Computed values

crystal & symmetry & case & experiment & functional & remark & result \\
\hline
Li$_{2}$ZrTeO$_{6}$ & R3 & (0001) in-plane biaxial strain of +1.6% & unstrained Li2ZrTeO6 (R3): a = 5.173, c = 13.851 Å (diffraction) & PBE & - & lattice parameter a 5.307 angstrom; unit-cell parameter c 13.86 angstrom; calculated density 4.843 g/cc; average nearest-neighbour interatomic distance 1.985 angstrom; d$_{min}$(Li–first shell) 2.051 angstrom; largest Li–ligand distance in the first coordination shell 2.059 angstrom \\
PdIn & Pm-3m & - & - & PBE & - & second-order elastic constant C$_{44}$ 44.54 GPa; ν$_{H}$ 0.387; longitudinal wave velocity of the polycrystalline aggregate 3.844 km s⁻¹; polycrystalline shear wave velocity 1.654 km s⁻¹; Θ$_{D}$ (elastic) 212.3 K \\
K$_{4}$SnS$_{4}$ & P-43m & +1.5% (001) biaxial strain, out-of-plane dimension fixed & - & RPBE & - & conduction-band effective mass 0.44 m_0 \\
KCl & - & - & band gap = 8.5 eV (NaCl type) & GW (G₀W₀@PBE) & - & calculated band gap 8.1 eV \\
PtPdSi$_{2}$ & Pmn2$_{1}$ & uniaxial strain ∥ [100]: +2.4% & - & PBEsol & - & largest Pd–ligand distance in the first coordination shell 2.899 angstrom; average lateral strain -0.909 % \\
YGaO$_{3}$ & P3m1 & - & - & PBE & - & second-order elastic constant C$_{13}$ 42.86 GPa; second-order elastic constant C$_{33}$ 44.10 GPa; second-order elastic constant C$_{44}$ 41.65 GPa; ν$_{H}$ 0.249; longitudinal wave velocity of the polycrystalline aggregate 4.940 km s⁻¹; polycrystalline shear wave velocity 2.857 km s⁻¹ \\
NaInClI & P4/mmm & - & - & PBEsol & - & m$_{h}$* (harmonic average over directions) 0.137 m_0 \\
TaAs & P-6m2 & - & - & WC & - & average volume per atom 17 Å^3/atom \\
GaInN2 & Cm & - & In0.5Ga0.5N (alloy, wurtzite, P63mc): band gap = 1.75 eV (film, 295 K, optical absorption) & PBE & - & calculated minimum vertical band gap 0.232 eV \\
Sr$_{3}$HfSnO$_{7}$ & I4mm & - & - & r2SCAN & - & conduction-band effective mass 0.46 m_0 \\
Sr$_{2}$Zr$_{7}$O$_{16}$ & R-3 & - & - & PBE & - & m$_{h}$* (harmonic average over directions) 2.996 m_0 \\
ordered FeGa$_{1.5}$Al$_{1.5}$ & P2/m & - & - & LDA & doubtful: the gap is so narrow that the bands may be inverted & conduction-band effective mass 1.05 m_0 \\
MgCd$_{2}$S$_{3}$ & P6$_{3}$mc & (10-10) in-plane biaxial strain of -2% & - & r2SCAN & - & unit-cell parameter c 19.64 angstrom; calculated density 3.972 g/cc; average nearest-neighbour interatomic distance 2.481 angstrom; d$_{min}$(S–first shell) 2.430 angstrom; largest S–ligand distance in the first coordination shell 2.536 angstrom; (10-10) out-of-plane strain 2.253 % \\
HfZrN2 & C2/m & - & - & vdW-DF-cx & - & density of states N(E) averaged over approximately E$_{F}$ ± 0.2 eV 0.257 states/eV per atom \\
Zr4HgGeC2 & P-6m2 & - & - & PBE & - & calculated density 7.917 g/cc; average nearest-neighbour interatomic distance 2.482 angstrom; lattice parameter a 3.342 angstrom; unit-cell parameter c 14.36 angstrom; avg. NN distance at the Hg site (12 neighbors) 3.244 angstrom \\
AgBiO$_{2}$ & P4mm & - & - & LDA & - & lowest zone-center optical phonon frequency (negative if imaginary) 99.41 1/cm \\
BaSrCd10 & P6/mmm & - & - & PET-OMAD-S (machine-learned potential) & - & lowest zone-center optical phonon frequency (negative if imaginary) 38.19 1/cm \\
PdPt$_{3}$SiGe$_{3}$ & Pm & (001) in-plane biaxial strain of -1.5% & - & PBEsol & - & density of states N(E) averaged over approximately E$_{F}$ ± 0.2 eV 0.295 states/eV per atom; strain energy per atom 5.387 meV/atom; average of the two in-plane principal stresses (tension taken as positive) -3.433 GPa \\
rock-salt ScN & Fm-3m & -1.5% biaxial strain in the (001) plane & unstrained ScN (Fm-3m): volume = 10.94 Å³/atom (diffraction) & PBEsol & - & average volume per atom 11 Å^3/atom \\
VHf2TaO8 & Cmm2 & - & - & PBEsol & - & net magnetization 0.2 μB per atom \\
LiGaSiO$_{4}$ & C2/m & at 4 GPa & - & PBEsol & - & m$_{h}$* (harmonic average over directions) 1.589 m_0 \\
LaLi$_{2}$In & Fm-3m & at 2 GPa & - & RPBE+D3 & without LO-TO splitting & highest Γ-point phonon frequency 312 1/cm \\
SnGeSe4 & I-4 & -0.75% biaxial strain in the (001) plane & - & PBE & without LO-TO splitting & highest Γ-point phonon frequency 268 1/cm \\
NiFe & Pm-3m & - & NiFe (alloy, Fm-3m): ordered moment = 2.6 μB (for Fe, neutron diffuse scattering) & r2SCAN & - & density of states N(E) averaged over approximately E$_{F}$ ± 0.2 eV 1.219 states/eV per atom; spin polarisation near the Fermi level -76.80 %; max. atomic spin moment m$_{s}$ 3.239 μB \\
SnSiC2 & P63mc & - & - & PBE & - & average volume per atom 13 Å^3/atom \\
LaPd & Cmcm & in the unit cell of LaAu & - & SCAN & - & density of states N(E) averaged over approximately E$_{F}$ ± 0.2 eV 0.774 states/eV per atom; average electron speed at the Fermi level 4.944 10⁵ m/s \\
PdAu & R-3m & (0001) in-plane biaxial strain of +2.4% & - & r2SCAN & doubtful & strain energy per atom 12.26 meV/atom \\
ZrWN2 & P-6m2 & - & - & PBE & - & density of states N(E) averaged over approximately E$_{F}$ ± 0.2 eV 0.389 states/eV per atom; average electron speed at the Fermi level 6.139 10⁵ m/s \\
VNiCu & Imm2 & uniaxial strain ∥ [001]: -3% & - & PBEsol & - & largest Ni–ligand distance in the first coordination shell 2.547 angstrom; average lateral strain 0.832 % \\
ordered Ga$_{0.25}$Al$_{0.75}$P$_{0.5}$Sb$_{0.5}$ & P-4m2 & (001) in-plane biaxial strain of +1% & - & r2SCAN+D3(BJ) & - & average volume per atom 24 Å^3/atom \\
In3GaAs3Sb & Pm & - & - & PET-OMAD-S (machine-learned potential) & - & lowest zone-center optical phonon frequency (negative if imaginary) 32.79 1/cm \\
Al4B4N7P & Pmm2 & - & - & LDA & - & m$_{h}$* (harmonic average over directions) 1.074 m_0 \\